Simulation summary

[MS1] ordered Mg0.25Zn0.75Se in P3m1, #156: calculated smallest direct gap = 1.928 eV
[r²SCAN] gamma-nitrogen (N): calculated smallest direct gap = 7.801 eV [observed: N2 (Pa-3): optical gap = 8.5 eV (film, 6 K, VUV absorption)]
[r2SCANh] beryllium telluride in P4/nmm, #129: calculated smallest direct gap = 2.725 eV [observed: BeTe (F-43m): smallest direct gap = 4.2 eV]
[r²SCAN] PbFCl-type lanthanum fluoride selenide in P4/nmm, #129: calculated smallest direct gap = 1.648 eV [observed: band gap = 2.3 eV (powder, diffuse reflectance)]
[DD-RSH-CAM] KInMo2O8 in P-3m1, #164: calculated smallest direct gap = 8.205 eV
[TASK] GaAlBP3 in C2221, on the lattice of GaAlBAs3: calculated smallest direct gap = 1.984 eV
[GLLB-SC] InAl2P3 in Imm2, #44: calculated smallest direct gap = 2.797 eV
[HSEsol] HfSnPtSe6 in R3, #146, +2.4% equibiaxial strain in (0001): calculated smallest direct gap = 1.434 eV